Calculated properties

ordered Mg$_{0.5}$Zn$_{0.5}$O (space group P$\bar{4}$m2), (001)-plane biaxial strain: +0.75% by GW (G0W0@PBE) → calculated energy gap 3.58 eV; vs experiment: Mg0.5Zn0.5O (alloy): band gap 4.5 eV (film, metastable solid solution)
BaSrTi2O6 (space group Pm), at 2 GPa by PBE0 → calculated energy gap 4.31 eV; vs experiment: Ba0.5Sr0.5TiO3 (alloy, Pm-3m): optical gap 3.2 eV (film, spin-coated at 8000 rpm on Si, annealed at 850 C, Tauc plot from reflectance)
beta-WSi$_{2}$, (0001)-plane biaxial strain: -4.5% by DFT (PBEsol) (remark: without LO-TO splitting) → highest-frequency Γ mode without LO–TO splitting 498 cm^-1; vs experiment: WSi2 (I4/mmm): highest zone-centre phonon 450 cm⁻¹ (film, Raman scattering)
Li$_{2}$PbHfSe$_{4}$ (space group Pmm2), at 1 gigapascals by DFT (PBE) → calculated energy gap 0.39 eV
fcc Ni by DFT-LDA → D(E) averaged from about 0.2 eV below to about 0.2 eV above E$_{F}$ 1.691 states/eV per atom, avg. Fermi velocity v$_{F}$ 2.830 10⁵ m/s, spin polarization around the Fermi energy -79.98 %, maximum local spin moment 0.664 Bohr magnetons; vs experiment: ordered moment 0.62 μB (for Ni, neutron scattering)
NaCuCdTe2 (space group P-4m2) by DFT (PBEsol) → E$_{form}$ -0.25 eV atom⁻¹
ordered MnSi$_{0.25}$Ge$_{0.75}$ (space group R3), (11$\bar{2}$0)-plane biaxial strain: +3% by DFT (PBE) → magnetization M 0.99 μB/atom
InBPAs (space group P3m1) by PET-MAD-S 1.6 (machine-learned potential) → lowest zone-center optical phonon frequency (negative if imaginary) 78.62 cm^-1